Calculated properties

At the DFT-HSE06 level, Tl2UO4 in Cmce shows a computed minimum vertical gap between the valence and conduction bands of 3.51 eV.
At the DFT-PBE level, MgScAlO4 in P2/m shows a formation enthalpy of -3.09 eV per atom.
At the r2SCAN+rVV10 level, LiBiO2 in C2/c shows a cell volume per atom of 14.7 Å³ per atom. In experiments on LiBiO2 (Ibam), the volume is 14.51 Å³/atom (diffraction).
At the DFT-r2SCAN level, the (11-20) facet of SrNi12B6 in R-3m (spin-paired calculation) shows a surface energy per unit area of 2.27 J/m2.
At the r2SCAN+rVV10 level, Th3Ni4I in P-6m2 shows a D_calc of 9.72 g/cm3, a formation energy with respect to competing phases of 29 meV/atom, a cohesion energy of 5.57 eV per atom and a total DOS at the Fermi energy of 0.68 per eV per atom.
At the DFT-r2SCAN level, ThIrSi in I41md shows a D_calc of 11.94 g/cm3, a formation energy with respect to competing phases of 9 meV/atom, a cohesion energy of 6.99 eV per atom and a total DOS at the Fermi energy of 0.77 per eV per atom.
According to DFT-r2SCAN, SrPdPb in Pnma has a formation enthalpy of -0.68 eV per atom.
According to r2SCAN+rVV10, BiScO4 in P2/c has a D_calc of 7.04 g/cm3, a formation energy with respect to competing phases of 18 meV/atom and a cohesion energy of 5.23 eV per atom.
At the DFT-r2SCAN level, BaCu4Se3 in Cmcm shows a cell volume per atom of 20.0 Å³ per atom.
At the VASP (PBEsol with hybrid band edges) level, GeO2, doped with 10^18 cm⁻³ Ga, grown at 1300 °C with anion share 1 and 10^0 bar of hydrogen, annealed at 1300 °C (remark: hydrogen from H2 or its compound with the anion, whichever gives it the lower chemical potential) shows an acceptor ionization energy of 0.178 eV.
According to VASP (PBE), a 0.65-µm-thick Al3InP4 layer doped at 1 × 10¹⁵ cm⁻³ has a BV of 42.1 V and an electron threshold energy for impact ionization of 2.89 eV.
According to DD-r2SCANH with spin-orbit coupling, BaZrTeO6 in P312 has a computed electronic band gap of 5.89 eV.
At the DFT-r2SCAN level, the (110) surface of CsCl-type RhIn in Pm-3m shows a surface energy per unit area of 1.18 J/m2.
According to PBEsol with the dimer method, Cd knocked out of AlP at +1% strain has an E_a (return) of 0.262 eV.
According to r2SCAN+rVV10, LiRhSb in P4/nmm has a cell volume per atom of 18.0 Å³ per atom.
According to VASP (PBEsol with hybrid band edges), ZnTe, doped with 10^16.8 cm⁻³ P, grown at 750 °C with anion share 0.5 and 10^0 bar of hydrogen, annealed at 400 °C (remark: in holes, at the solubility limit) has a log10 of the doping limit in cm⁻³ of 18.39.
At the DFT-r2SCAN level, HgIn2Se4 in I-42m shows a computed electronic band gap of 0.95 eV. Measurements on HgIn2Se4 (I-4) find a band gap of 1.58 eV (experimental column of Table 2).
At the DFT code (PBEsol) level, In2O3: In2O3 with 1 Ga, 1 O and 1 H added, and 1 In removed, in charge state +1, structure b086c6 shows a ΔE vs. initial structure of 0.15 eV.
According to our DFT code (PBEsol), the (0001) surface of ruthenium after addition of 3 N and 3 H and removal of 1 Ru (geometry 028285) has a ΔE vs. initial structure of -1.21 eV.
According to DFT-r2SCAN, TbCuS2 in P21/c (remark: 4f moments left out) has a net spin moment of 0.00 μ_B/atom.
At the r2SCAN+rVV10 level, Zn5TeSe4 in R3m shows a cell volume per atom of 23.5 Å³ per atom.
At the r2SCAN+rVV10 level, PbCd2F6 in P-31m shows a cell volume per atom of 16.4 Å³ per atom.
According to r2SCAN+rVV10, the (010) facet of Cs3LuAs2 in Pccm (remark: may be polar) has a surface energy per unit area of 0.40 J/m2.
According to DFT-r2SCAN, the (101) facet of BaAl4 in I4/mmm has a surface energy per unit area of 0.89 J/m2.
At the DFT-r2SCAN level, Cu2Al in P-62m shows a formation enthalpy of -0.17 eV per atom. In experiments on Cu2Al (γ), the formation enthalpy is -68.9 kJ/mol.
According to RPBE energies in a Boltzmann average over cells with 0 to 3 CO, Au3Pd/Re(0001) at +0.8% strain, 90 °C has a degree of surface coverage by CO of 0.006 ML.
At the DFT-PBEsol level, Ta2Sn2C in P-3m1 shows a formation enthalpy of -0.29 eV per atom.
At the r2SCAN+rVV10 level, BaIr2P2 in I4/mmm shows a D_calc of 9.83 g/cm3, a formation energy with respect to competing phases of 22 meV/atom, a cohesion energy of 5.87 eV per atom and a total DOS at the Fermi energy of 0.48 per eV per atom.
At the DFT-HSE06 level, Ga2I3 in P21/c shows a computed minimum vertical gap between the valence and conduction bands of 3.06 eV.
According to r2SCAN+D4, the (0001) surface of CdI in P-3m1 has a surface energy per unit area of 0.07 J/m2.
According to our DFT code (PBEsol), Si: the Si(001) surface with 2 Ge, 1 Sb and 1 Si added, structure 77877e has a ΔE vs. initial structure of -1.10 eV.
According to DFT-r2SCAN, the (001) facet of Al3BO6 in P21 has a valence band maximum below the vacuum level of 7.12 eV.